Calculated properties

Formula	Space group	System	Functional	Remark	Result	experimental value
In3PAs2	C2	(100)-oriented surface, 12.6 Å film	LDA	-	surface energy 0.71 J/m2	-
calcite-type GaBO3	R-3c	neutral V(B), 40-atom cell, from the pure elements	PBE	-	defect formation energy 10.29 eV	-
PbSnSi6	R3m	-	PBE	-	lattice constant a 8.221 Å; lattice constant c 9.957 Å	-
SnTiSrBaO6	Pmm2	neutral V(O) (next to 1 Ti), 30-atom cell	LDA	-	largest shift of a host atom 0.270 Å	-
Li3PS4	I-42m	(100)-oriented surface, 14.0 Å film	HSE06@PBE	-	electron affinity 3.40 eV	-
InGaAlP3	Cm	-	PBE	-	volume 22.5 Å³/atom	-
In2Ga3As5	C2	-	PBEsol	-	elastic Debye temperature 280.4 K	-
WRu3O8	P2/m	-	PBE	-	density of states within about 0.4 eV of the Fermi level 0.635 states/eV per atom	-
4H-Ag	-	(0001)-oriented surface, 7.0 Å film	LDA	doubtful: the k-mesh, or the interpolation on it, may be too coarse	surface energy 1.20 J/m2	Ag (Fm-3m): mean surface energy 1.12 J/m² (polycrystal)
PbSrO3	Imma	-	SevenNet-0 (machine-learned potential)	-	volume 15.5 Å³/atom	PbSrO3 (Pnma): volume 14.54 Å³/atom (diffraction)
Cu2Ni2Co	I4/mmm	-	MACE-MPA-0 (machine-learned potential)	-	elastic constant C44 114.9 GPa; Poisson's ratio (Hill average) 0.298; longitudinal speed of sound in a polycrystal 5.847 km/s; transverse speed of sound in a polycrystal 3.138 km/s; elastic Debye temperature 463.4 K	-
Pt3V	Pm-3m	(111)-oriented surface, 6.8 Å film	r2SCAN	doubtful: it includes the strain energy of another functional's geometry	surface energy 1.95 J/m2	-
GaRu3	I4/mmm	-	MACE-MPA-0 (machine-learned potential)	-	energy of formation 0.01 eV/atom	-
Sn2GeSi	R3m	(11-20)-oriented surface, 6.4 Å film, hydrogen-capped	PBE	-	electron affinity 3.47 eV	-
Cd	I4/mmm	(001) surface, 10.1 Å film	r2SCAN	-	surface energy 0.89 J/m2	Cd (phase not stated): mean surface energy 0.675 J/m² (563 to 573 K)
SiGe3N4O2	P1	-	HSE06	doubtful: it includes the strain energy of another functional's geometry	energy of mixing from Si2N2O and Ge2N2O in the Cmc21 structure 1.803 meV/atom	-
Sc3SbTe6	-	sheet	PBEsol	doubtful: it includes the strain energy of another functional's geometry	energy of mixing from Sc2Te3 and Sb2Te3 as such sheets -6.217 meV/atom	-
Au2Rb2I3Cl3	P1	-	revTPSS	-	hole mass (harmonic mean over directions) 0.196 m_e	-
FeB-type TiSi	Pnma	(001) surface, 5.0 Å film	LDA	doubtful: it includes the strain energy of another functional's geometry	surface energy 2.87 J/m2	-
Zr2N2O	Pnma	(001) surface, 16.8 Å film	PBEsol	-	ionization energy 4.88 eV	-
InB2AlP4	Amm2	-	SCAN	-	mean electron mass 0.52 m_e	-
TaSiAs	P4/nmm	(100) surface, 7.0 Å film	PBEsol	-	density of states within about 0.2 eV of the Fermi level 0.637 states/eV per atom	-
GaAlIn3N2Sb3	Cm	-	PET-MAD-S 1.6 (machine-learned potential)	-	volume 23.0 Å³/atom	-
Ca3GeS	Pnma	-	PET-OMat-S (machine-learned potential)	-	energy of formation -1.15 eV/atom	-
orthorhombic NiTiSi	Pnma	(100)-oriented surface, 6.2 Å film	PBE	-	work function 4.60 eV	-
NaCl-type SnTe	-	(001)-oriented surface, 9.6 Å film	PBE	-	surface energy 0.20 J/m2	-
GaNO4	I-4	(100)-oriented surface, 4.5 Å film	SevenNet-0 (machine-learned potential)	-	surface energy -0.73 J/m2	-
trigonal Mg3Sb2	-	-	RPBE+D4	-	computed widest gap near the Fermi level 0.241 eV; computed gap between filled and empty levels 0.241 eV	band gap 0.82 eV (α, 298 K)
B2 CoFe	Pm-3m	(110) surface, 12.1 Å film	PBE	-	net moment 2.26 μB/atom	-
MgTe	F-43m	(110)-oriented surface, 6.9 Å film	LDA	doubtful: it includes the strain energy of another functional's geometry	surface energy 0.44 J/m2	-
C40 NbSi2	P6222	(0001) surface, 8.8 Å film	PW91	-	density of states within about 0.2 eV of the Fermi level 0.770 states/eV per atom	-
zircon-type YAsO4	-	(110)-oriented surface, 10.0 Å film	MS2	-	computed smallest direct gap 4.012 eV	-